| Formula | Space group | Case | Method | Remark | Volume [Å³ per atom] | measured |
|---|---|---|---|---|---|---|
| PtPd2NiSi2 | P-4m2 | +0.75% (100) biaxial strain | PBEsol | - | 14.6 | - |
| HZO | P-4m2 | +1% (001) biaxial strain | PBEsol | - | 11.1 | - |
| GeSn2C3 | P3m1 | - | rev-vdW-DF2 | - | 15.3 | - |
| ruthenium dioxide | I4_1/amd | - | MACE-MPA-0 (machine-learned potential) | - | 12.5 | RuO2 (P42/mnm): volume = 10.45 Å³/atom (diffraction) |
| xanthoconite (silver thioarsenite) | - | - | SevenNet-0 (machine-learned potential) | - | 22.8 | volume = 21.53 Å³/atom (diffraction) |
| Cd2BiCl | R3m | - | MACE-MPA-0 (machine-learned potential) | doubtful: it relaxed to a cell whose proportions differ from the given one's by over 8% | 35.8 | - |
| Ga2AlN3 | Cm | -0.75% (001) biaxial strain | MACE-MPA-0 (machine-learned potential) | - | 11.2 | - |
| tantalum pentoxide | Pmmn | at 10 GPa | PBE | - | 13.3 | Ta2O5 (Pmmm) at ambient pressure: volume = 12.73 Å³/atom (diffraction) |
| wurtzite indium antimonide | P6_3mc | - | PBEsol | - | 34.7 | InSb (F-43m): volume = 33.85 Å³/atom (diffraction) |
| Ge3Sn | Cmmm | - | r²SCAN | - | 21.5 | - |
| In2SbAs | P-4m2 | at 4 GPa | MACE-MPA-0 (machine-learned potential) | - | 30.5 | - |
| SrCaPbFeO6 | F-43m | - | PBEsol | - | 13.2 | - |
| SrCaHf2O6 | P4/mmm | - | LDA+U | - | 13.3 | - |
| InAlP2 | Pmc21 | - | PBEsol | - | 22.7 | - |
| wurtzite zinc sulfide | P6_3mc | uniaxial strain ε = +0.8% along [11-20] | LDA | - | 18.6 | unstrained ZnS (P63mc): volume = 19.81 Å³/atom (diffraction) |
| Pt2Ni2SiGe3 | Pm | -0.5% uniaxial strain along [001] | MACE-MPA-0 (machine-learned potential) | - | 14.9 | - |
| Mg2CdZn3O6 | R3 | - | r²SCAN | - | 12.4 | - |
| AuSbS2 | P3m1 | at 1 GPa | PW91 | - | 26.2 | - |
| Hf3InN4 | Pm-3m | - | PBE | - | 12.1 | - |
| MnAu | Pm-3m | - | PBE | - | 16.4 | - |
| Co15Al4 | P4/mmm | - | SevenNet-l3i5 (machine-learned potential) | - | 11.6 | - |
| ScGe2SbS5 | P3m1 | - | rev-vdW-DF2 | - | 21.4 | - |
| WPdSi | I4mm | - | PBE | - | 14.5 | - |
| InGaSb2 | P3m1 | - | MACE-MPA-0 (machine-learned potential) | - | 32.9 | - |
| Mg3ZnO4 | C2/m | +1% (001) biaxial strain | PBE | - | 9.9 | - |
| potassium disilicate | I4_1/a | +2% (110) biaxial strain | PBEsol | - | 16.6 | unstrained K2Si2O5 (Cc): volume = 15.15 Å³/atom (150 K, diffraction) |
| Sr2PbSnO6 | C2/m | - | PBE | - | 14.6 | - |
| CuBiS2 | R-3m | - | PBEsol | - | 19.1 | CuBiS2 (Pnma): volume = 21.85 Å³/atom (diffraction) |
| CaCu5-type YCu5 | - | - | SevenNet-0 (machine-learned potential) | - | 14.9 | volume = 14.76 Å³/atom (diffraction) |
| TlSrLaWO6 | F-43m | - | PET-OMat-S (machine-learned potential) | - | 16.2 | - |
| CsSrF3 | Pm-3m | - | r²SCAN+D3(BJ) | - | 21.5 | - |
| KScHf2O6 | P4/mmm | - | r²SCAN | - | 13.2 | - |